Computed values

Sr4FeO5 in Cmcm, no. 63; r²SCAN+rVV10; calculated Eg^dir 1.48 eV
Tl2GaAlSe4 in P-4m2; hybrid DFT (HSE06); calculated Eg^dir 1.97 eV
ordered RaZr0.5Ti0.5O3 in Amm2, no. 38; r²SCANh; calculated Eg^dir 4.49 eV; ρ 7.84 g/cm3; energy relative to competing phases -2 meV per atom
Cs2AuI in R-3m; hybrid DFT (HSE06); calculated Eg^dir 3.66 eV; ρ 4.46 g/cm3; energy relative to competing phases 9 meV per atom
CsBaSb in P4/nmm; hybrid DFT (HSE06); calculated Eg^dir 1.58 eV
CsI2Br in Pmn21; hybrid DFT (HSE06); calculated Eg^dir 3.18 eV; ρ 3.39 g/cm3; energy relative to competing phases 11 meV per atom
LuAlCl6 in C2, no. 5; hybrid DFT (HSE06); calculated Eg^dir 6.16 eV
KSbP2S6 in P2_1, no. 4; hybrid DFT (HSE06); calculated Eg^dir 3.17 eV [expt.: band gap 2.9 eV (powder, 295 K, UV-vis diffuse reflectance)]
orthorhombic silicon disulfide in Ibam, no. 72; hybrid DFT (HSE06); calculated Eg^dir 4.21 eV
ordered CsIn0.5Al0.5H3 in Fm-3m, no. 225; hybrid DFT (HSE06); calculated Eg^dir 2.01 eV
Y2BiSe3I3 in Pmmn; hybrid DFT (HSE06); calculated Eg^dir 1.77 eV
La2CuFeO6 in R-3; hybrid DFT (HSE06); calculated Eg^dir 1.95 eV; ρ 6.99 g/cm3
KMn4NCl6 in Pma2, no. 28; hybrid DFT (HSE06); calculated Eg^dir 3.93 eV; ρ 2.67 g/cm3
Na2MgGeS4 in Pc; r²SCAN+rVV10; calculated Eg^dir 3.13 eV
BaBi2Ta2O9 in I4/mmm; hybrid DFT (HSE06); calculated Eg^dir 3.77 eV; ρ 9.20 g/cm3; energy relative to competing phases 36 meV per atom
BeB2S4 in I-4, no. 82; HSEsol; calculated Eg^dir 3.12 eV; ρ 2.75 g/cm3; energy relative to competing phases -21 meV per atom
arsenic pentoxide in C2/c, no. 15; hybrid DFT (HSE06); calculated Eg^dir 4.24 eV
Be2(BO3)(HF2) in R32, no. 155; hybrid DFT (HSE06); calculated Eg^dir 7.98 eV
KMgInSb2 in P3m1, no. 156; hybrid DFT (HSE06); calculated Eg^dir 0.23 eV
Li2Be5H12 in I-4, no. 82; DFT (PBE); calculated Eg^dir 5.51 eV
calcium metaborate in P2_1/c, no. 14; hybrid DFT (HSE06); calculated Eg^dir 8.40 eV; ρ 3.33 g/cm3 [expt.: CaB2O4 (calciborite, Pccn): density 2.89 g/cm³ (calculated from X-ray cell)]
LaTiNbO6 in C2, no. 5; DFT (PBE); calculated Eg^dir 3.43 eV
BaHf(BO3)2 in R-3; hybrid DFT (HSE06); calculated Eg^dir 6.62 eV
Rb2LiIrI6 in P-3m1, no. 164; hybrid DFT (HSE06); calculated Eg^dir 2.59 eV